* NbSSe, bromine on the selenium site in a sheet, 14.3% Br doping: PBEsol (remark: doubtful) WF 5.85 eV
* CuNiCo [P3m1]: PBEsol magnetic moment 0.74 μB per atom
* HgGeSe2 [Pmn21], (100) surface, 9.8 Å film: LAK conduction band minimum below the vacuum level 5.03 eV
* NiCu4 [C2/m]: EAM (force field) lowest ω_opt(Γ) (< 0 if imaginary) 125.8 cm⁻¹
* ZnCdS2, (11-20) film, thickness t ≈ 8 Å (ordered-cell indices), O substitution at the outermost S sites: HSE06@PBE calculated bandgap 2.96 eV
* BiCsF6(11-20) slab [R-3], film 8.2 angstroms in thickness: PBE γ_surf 0.06 J/m²
* lautite (CuAsS), (010)-oriented surface, film 3.8 angstroms in thickness: PBEsol conduction band minimum below the vacuum level 5.00 eV
* cubic double perovskite ReCrSr2O6: SCAN (remark: doubtful) calculated bandgap 0.00 eV [experiment: ReCrSr2O6 (Fm-3m): band gap = 0.21 eV (film, optical absorption and electrical transport)]